{"formula": "RaNaP", "sg": "P-62m", "xc": "r²SCAN", "calculated energy band gap [eV]": 1.06}
{"formula": "ZrCrY2O6", "sg": "P2_1/c", "xc": "r²SCAN", "largest site-resolved magnetic moment [μ_B]": 3.03, "spontaneous magnetization [T]": 0.00, "ferromagnetic stabilization energy relative to the lowest competing magnetic order [meV per magnetic atom]": -6}
{"formula": "SnZnAg2S3", "sg": "C2", "xc": "r2SCAN+rVV10", "formation energy per atom [eV/atom]": -0.45}
{"formula": "PtCoBaO4", "sg": "Pmc2_1", "xc": "r2SCAN+U", "volume [Å³/atom]": 12.8}
{"formula": "Ti3AlN5", "sg": "C2/m", "xc": "r²SCAN", "net spin moment [μB per atom]": 0.00}
{"formula": "Pd7Ni2Te", "sg": "C2/m", "xc": "GGA-PBEsol", "density ρ [g cm⁻³]": 11.24, "DOS at EF [per eV per atom]": 1.04}
{"formula": "CoIn2", "sg": "P4/mmm", "case": "no spin", "expt.": "CoIn2 (Fddd): volume = 18.46 Å³/atom (diffraction)", "xc": "r²SCAN", "volume [Å³/atom]": 19.2}
{"formula": "Cr2BaTe4", "sg": "P2_1/m", "xc": "r²SCAN", "density ρ [g cm⁻³]": 5.43, "E_hull (compound itself excluded from the hull) [meV/atom]": 25, "cohesive energy [eV/atom]": 3.49}
{"formula": "HfCuO3", "sg": "P2_1", "xc": "r²SCAN", "density ρ [g cm⁻³]": 8.26, "E_hull (compound itself excluded from the hull) [meV/atom]": 115, "cohesive energy [eV/atom]": 6.23}
{"formula": "MgHfO4H2", "sg": "P2_1/c", "xc": "r2SCAN+rVV10", "bulk modulus B [GPa]": 151}
{"formula": "Ca3AlAs3", "sg": "Pnma", "xc": "r²SCAN", "volume [Å³/atom]": 24.6}
{"formula": "Nb6Si5", "sg": "Ibam", "case": "spin-unpolarized", "xc": "r²SCAN", "volume [Å³/atom]": 15.7}